First-principles data

InGa₃As₃Bi (No. 38) was studied in PET-MAD-S 1.6 (machine-learned potential), where its cell volume per atom equals 26.4 Å3/atom.

As measured, ZrSiO4 (I41/amd) has a volume of 10.90 Å³/atom (diffraction). Within MACE-MPA-0 (machine-learned potential), ZrSiO4 (I41/amd) is found to have a cell volume per atom of 11.4 Å3/atom.